AlAs (-2% biaxial strain in the (001) plane) was studied in GFN1-xTB (tight binding), where its cell volume per atom equals 21.3 Å³/atom. Measurements on unstrained AlAs (F-43m) find a volume of 22.67 Å³/atom (diffraction).